First-principles data

KTlCl2 in P-3m1, (10-10) surface, 11.2 Å film | HSE06@PBE | CBM depth below vacuum: 2.17 eV
tetragonal CaCuO₂ in P4/mmm, silver on the copper site, Ag doping level: 12.5% | DFT (PBE) | a-axis length: 3.917 Å | lattice parameter c: 3.196 Å | avg. dopant–NN distance (4 neighbors): 2.067 Å | relative change in volume per atom: 2.001 %
In3Ga2As5 in Imm2, (100) surface, 6.3 Å film | PBE0 | calculated smallest direct gap: 1.828 eV
rhombohedral RuIrSi₄(112̄0) surface in R3̄m, film 8.0 angstroms in thickness | DFT (LDA) | WF: 4.92 eV
Sr4As2O in I4/mmm, Te substituting for As, 1 in 10 | DFT (r2SCAN) | calculated largest gap near EF: 1.599 eV | calculated HOMO-LUMO gap: 0.000 eV
BP in P63/mmc, sheet, 4 layers | hybrid DFT (HSE06) | calculated smallest direct gap: 0.600 eV [experimental value: BP (F-43m): smallest direct gap 4.25 eV (film, photo- and electroreflectance)]
Sn4S5Se3 in Pm | DFT (LDA) | mh* (harmonic average over directions): 0.756 mₑ
cubic Ba₆N₂AsP in Fm3̄m | DFT (PBEsol) | Hill-averaged shear modulus GH: 27.58 GPa | Young's modulus (Voigt–Reuss–Hill average): 68.28 GPa | frequency of the highest optical mode at Γ in the computed cell: 370.8 1/cm | Hill-averaged Poisson ratio: 0.238 | polycrystalline longitudinal sound velocity: 3.905 km s⁻¹ | transverse elastic wave velocity in the polycrystal: 2.290 km s⁻¹
trigonal Tl₄V₂O₇ (thallium pyrovanadate) in P3̄m1 | HSE03 | calculated band gap: 3.24 eV
TaS₂ (tantalum disulphide), bismuth on the tantalum site in a sheet, 1 out of 12 | DFT (PBEsol) | WF: 5.22 eV
rhombohedral Al₂NP(112̄0) surface in R3m, film 8.6 angstroms in thickness | rSCAN (remark: doubtful: it includes the strain energy of another functional's geometry) | surface energy σ: 0.50 J/m2
cubic ordered Si₀.₈₇₅Ge₀.₁₂₅ in P4̄3m | DFT (PBE) | transverse elastic wave velocity in the polycrystal: 4.748 km s⁻¹ | Debye temperature derived from elastic moduli: 567.5 K
1T-HfSe2 in P-3m1, sheet, 4 layers | PBE+D3(BJ) | cleavage energy Ecl: 0.46 J/m2
zinc-blende indium mononitride(110) surface, film 8.9 angstroms in thickness | DFT (LDA) | calculated smallest direct gap: 0.458 eV [experimental value: bulk InN (zincblende, F-43m): band gap 0.61 eV (direct)]
trigonal PbBr₂ (lead dibromide) in P3̄m1, atomically thin sheet, 2-layer | PBE0@PBE | ionization potential (IP): 7.90 eV
tetragonal Sr₂HfTiO₆(100) surface in I4/m, film 8.3 angstroms in thickness | PBEsol+U (remark: doubtful: it includes the strain energy of another functional's geometry) | surface energy σ: 1.38 J/m2
Nb2AsP in Imm2, (010) surface, 8.5 Å film | DFT (r2SCAN) | N(E) within ~0.2 eV of EF: 0.645 states/eV per atom
trigonal ordered Mg₀.₇₅Zn₀.₂₅O in P3m1 | MACE-MPA-0 (machine-learned potential) | volume per atom: 12.2 A^3/atom
rhombohedral PtNiCuAl₃ in R3m, lead on the platinum site, Pb doping level: 25% | DFT (r2SCAN) | N(E) within ~0.4 eV of EF: 0.451 states/eV per atom
rutile hafnium dioxide(001) surface in P4₂/mnm, film 4.8 angstroms in thickness | HSE06@PBE | CBM depth below vacuum: 1.80 eV [experimental value: HfO2 (phase not stated): electron affinity 2.5 eV]
chalcopyrite CGSe(110) surface, film 4.0 angstroms in thickness | PW91 (remark: doubtful: it includes the strain energy of another functional's geometry) | surface energy σ: 0.31 J/m2
tetragonal Cu₂TlTe₂(101) surface in I4/mmm, film 7.8 angstroms in thickness | DFT (r2SCAN) | calculated band gap: 0.00 eV
rhombohedral GaBSb₂(112̄0) surface in R3m, film 4.1 angstroms in thickness | DFT (PBE) | CBM depth below vacuum: 4.12 eV
monoclinic GeSi₂O₆ in C2, neutral copper in an interstitial position, supercell of 36 atoms | DFT (r2SCAN) | net spin magnetization integrated over the cell: 1 Bohr magnetons | maximum atom-resolved spin moment: 0.257 Bohr magnetons
zinc-blende cadmium(II) selenide(110) surface in F4̄3m, film 6.5 angstroms in thickness | DFT (r2SCAN) | surface energy σ: 0.39 J/m2
reidite (zirconium(IV) silicate), neutral zirconium vacancy defect, supercell of 24 atoms | DFT (PBE) | average nearest-neighbor outward relaxation at the defect site: 0.146 Å | maximum displacement of a host atom from its unrelaxed position: 0.257 Å
orthorhombic Al₃As₂Sb in Imm2 | DFT (PBEsol) | volume per atom: 24.9 A^3/atom
polar orthorhombic zirconium oxide(100) surface, film 5.3 angstroms in thickness | RPBE (remark: doubtful: the cells may differ in a second way, such as a distortion that only some of them made, so their differences needn't come from the stated change) | calculated band gap: 3.77 eV [experimental value: bulk ZrO2 (P21/c): band gap 5.3 eV]
monoclinic SnGe₄STe₄(010) surface in Cm, film 4.2 angstroms in thickness | HSE06@PBE | CBM depth below vacuum: 3.70 eV
rhombohedral NaFeO₂ (sodium ferrite) in R3̄m, (112̄0)-oriented surface, film 8.6 angstroms in thickness | DFT (LDA) | N(E) within ~0.2 eV of EF: 0.562 states/eV per atom | maximum atom-resolved spin moment: 2.486 Bohr magnetons
orthorhombic NaCdSb(010) surface in Pnma, film 11.8 angstroms in thickness | DFT (r2SCAN) | surface energy σ: 0.43 J/m2
orthorhombic SiO₂ (silicon(IV) oxide) in Pna2₁, (010)-oriented surface, film 10.7 angstroms in thickness | DFT (r2SCAN) | ionization potential (IP): 8.27 eV [experimental value: SiO2 (amorphous): ionisation energy 9.4 eV]